GeS (space group R3m) was studied in r²SCAN, where its static dielectric constant equals 9.0. Measurements on GeS (Pnma) find a static permittivity of 25.1 (along c).
Within r²SCAN+rVV10, for the best-conducting or the mean polarisation, 1T-TaS₂ is found to have a photon energy for an interband contribution of 1 to the imaginary permittivity (light polarized along the best-conducting direction or polarization-averaged) of 0.68 eV and a lowest plasmon energy for the electric field along the most conductive direction or averaged over directions of 21.71 eV.
YbAs (space group No. 225) was studied in r²SCAN+rVV10, where its max. atomic moment equals 0.48 Bohr magnetons, its saturation magnetisation μ_0M_s equals 0.00 T, its absolute value of the spin polarization at E_F equals 0.0 % and its min(E_non-FM) − E_FM equals -22 meV per magnetic atom. In the lab, it shows an ordered moment of 0.82 μB (for Yb).
LaNi₃Rh₂ (space group No. 65) was studied in r²SCAN, where its enthalpy of formation equals -0.33 eV atom⁻¹.
Na₂PdP₂S₆ (space group No. 12) was studied in r²SCAN+rVV10, where its mean atomic volume equals 22.1 Å3/atom.
Within r²SCAN, InGaO₃ (space group No. 148) is found to have a mean atomic volume of 11.1 Å3/atom. As measured, InGaO3 (P63/mmc) has a volume of 11.42 Å³/atom (diffraction).
Within r²SCAN, Li₅BiO₅ (space group No. 2) is found to have a mean atomic volume of 10.5 Å3/atom. As measured, Li5BiO5 (Cm) has a volume of 10.52 Å³/atom (diffraction).
Li₂H (space group No. 164) was studied in GGA-PBEsol, where its electrical resistivity at 300 K equals 15.4 μΩ cm.
Within PBEsol+DMFT at 600 K, TaNb₂O₃ (space group No. 123) (double counting: following, kelvin: 600) is found to have a share of the density of states projected onto magnetic ions at the poorer gap edge in dynamical mean-field theory (0 if there is no gap or a wide band sets it) of 0.0 %.
RbBr₅ (space group No. 194) was studied in r²SCAN+rVV10, where its calculated energy band gap equals 0.88 eV.
NbVB₄ (space group No. 191) was studied in r²SCAN, where its line resistivity at 8 nm linewidth and 300 K (square cross-section, r2SCAN) equals 18.5 μΩ cm.
SrSnSe₂ (space group No. 11) was studied in r²SCAN+rVV10, where its calculated energy band gap equals 0.72 eV.
K₂ZrTe₃ (space group No. 36) was studied in r²SCAN+rVV10, at 0 K, by one route, where its spontaneous polarisation equals 5.6 μC cm⁻².
Ge2N3H (space group Cmc21) was studied in r²SCAN, where its high-frequency relative permittivity equals 4.22, its frequency of the lowest-lying optic mode at the zone centre equals 146 cm^-1, its highest zone-centre vibrational frequency including the LO shift equals 3457 cm^-1 and its dielectric factor 1/ε∞ − 1/ε0 in the Fröhlich coupling equals 0.1077.
Tl₂I₃Br (space group No. 12) was studied in r²SCAN, where its ε_elec from r2SCAN equals 6.58.
Within DD-r²SCANH with spin-orbit coupling, RbAsSe₂ (space group No. 9) is found to have a bandgap difference (lowest direct − fundamental, DD-r2SCANH) of 0.20 eV.
Within r²SCAN+rVV10, calibrated, SbPO₄ (space group No. 11) is found to have an isomer shift δ(¹²¹Sb) of -6.80 mm/s.
RbTeO₂F (space group No. 8) was studied in r²SCAN, where its calculated energy band gap equals 3.03 eV.
LiCu₂Zn₃ (space group No. 164) was studied in PBEsol, Reuss's bound at 300 K, where its Reuss-averaged bulk modulus at 300 K (PBEsol) equals 95 GPa.
Within r²SCAN, MgAuIn (space group P42/mmc) is found to have a hyperbolic bandwidth of 0.00 eV, a C* of 10, a lightness L* of 89, a CIELAB red–green component of -5, a color coordinate b* of 9 and a lowest of the three principal plasma energies of 7.05 eV.
TiN was studied in isotropic Eliashberg theory in r²SCAN, where its superconducting critical temperature T_c (isotropic Migdal–Eliashberg, r2SCAN) equals 11.6 K. Measurements on TiN (Fm-3m) find a superconducting temperature of 4.8 K (fcc).
CsAs₄O₆Br (space group No. 191) was studied in the Bethe-Salpeter equation (on r²SCAN's bands), where its Bethe-Salpeter binding energy E_b of the first singlet exciton equals 0.764 eV, its energy of the first bright exciton relative to the lowest singlet exciton equals 0.000 meV, its energy of the first non-dark singlet exciton relative to the lowest singlet equals 0.000 meV, its total oscillator strength f_tot of the first bright exciton equals 6.07 per nm³, its f_osc (first bright exciton, optimal polarization) equals 9.1 per nm³ and its E(S_1) − E(T_1) equals 446.6 meV.
KLiBaZnF₆ (space group No. 216) was studied in r²SCAN, where its static dielectric constant equals 10.7.
Within r²SCAN, W₂IrN (space group No. 187) is found to have a net spin moment of 0.00 μB/atom.